W2MoO9 (Cmmm), pressurized to 5 GPa; GGA-PBE (remark: doubtful); hole mass (harmonic mean over directions) 1.879 m_e
ordered Ga0.75Al0.25P (R3m), pressurized to 4.5 GPa; GFN1-xTB (tight binding); volume 21.0 Å³ per atom
ordered Zr0.5Hf0.5O2 (P-4m2); GGA-PBEsol; shear modulus (Hill average) 74.96 GPa; Young's modulus (Hill average) 199.8 GPa; elastic constant C11 387.1 GPa; elastic constant C12 234.4 GPa; elastic constant C13 68.18 GPa
magnesium hafnate (MgHfO3) (P4mm), in the MgTiO3 lattice; GGA-PBEsol (remark: doubtful); hole mass (harmonic mean over directions) 1.420 m_e
tetragonal strontium magnesium tungstate, ε_biax = -1% in the (001) plane; HSE06@PBE; computed band gap 4.85 eV [observed: unstrained Sr2MgWO6 (I4/m): optical gap = 3.6 eV (onset of absorption, approximate)]
La2PtPdBi2 (R3m); GGA-PBEsol; density 10.29 g/cm³; mean distance to the nearest neighbour 2.956 Å; lattice constant a 4.846 Å; lattice constant c 23.73 Å; mean distance from the La site to its 4 nearest neighbours 2.967 Å
ordered Zn2Ge0.5Si0.5O4 (I-4), +0.75% axial strain in the [001] direction; GGA-PBEsol; energy relative to the unstrained cell 0.086 meV/atom; uniaxial stress, positive in tension 0.552 GPa
B2AlP2As (P3m1); GGA-PBE; formation energy -0.17 eV per atom
HoNi5As3 (Cmcm); GGA-PBE; volume 14.6 Å³ per atom
Ti2MoVSi4 (Pmmm); GGA-PBEsol; volume 13.8 Å³ per atom
Co3NiSi8 (R-3m), -2% biaxial strain in the (10-10) plane; PET-OMat-S (machine-learned potential); volume 12.6 Å³ per atom
AuCu6 (R-3m), -1.5% axial strain in the [0001] direction; LDA; computed band gap 0.00 eV
ordered InP0.25Sb0.75 (P3m1); PET-OMat-S (machine-learned potential); shear modulus (Hill average) 19.14 GPa; Young's modulus (Hill average) 49.46 GPa; elastic constant C11 66.53 GPa; elastic constant C12 30.25 GPa; elastic constant C13 20.17 GPa; elastic constant C33 82.60 GPa
K2PdC2 (P-3m1); PET-OMat-S+D3(BJ) (machine-learned potential); bulk modulus 37 GPa
gamma-CuBr (F-43m), started as zinc blende; GW (G₀W₀@PBEsol); computed smallest direct gap 1.273 eV [observed: band gap = 2.94 eV (cubic, 300 K, direct)]
YSc4Al2N7 (I4mm); GGA-PBE; volume 11.4 Å³ per atom
TiCrC2 (R-3m), ε_biax = +0.8% in the (11-20) plane; GGA-PBEsol; strain normal to the (11-20) plane -0.474 %
Ag6CS (P-6m2); GGA-PBEsol; density 8.826 g/cm³; mean distance to the nearest neighbour 2.421 Å; lattice constant a 4.415 Å; lattice constant c 7.706 Å; mean distance from the Ag site to its first shell of neighbours 2.719 Å
LiInCl4, sheet; PBE+D3(BJ); ionization potential 8.10 eV
cupric oxide (CuO) (P42/mmc), pressurized to 6 GPa; GGA-PBE; volume 10.8 Å³ per atom [observed: CuO (C2/c) at ambient pressure: volume = 10.13 Å³/atom (diffraction)]
LiLaPbP2 (Pmmm), ε_biax = -2.25% in the (001) plane; GGA-PBE; volume 21.5 Å³ per atom
K6MnO4 (P63mc), magnetic ordering: ferromagnetic; vdW-DF-C09; largest spin moment on one atom 4.040 μB
Mg3Cd3S4Se2 (Cm), under +2.25% shear between [010] and [001]; SevenNet-l3i5+D3(BJ) (machine-learned potential); energy relative to the unstrained cell 1.010 meV/atom; shear stress 0.733 GPa
beryllium chloride (BeCl2) (P-3m1); LDA (VWN); computed smallest direct gap 6.069 eV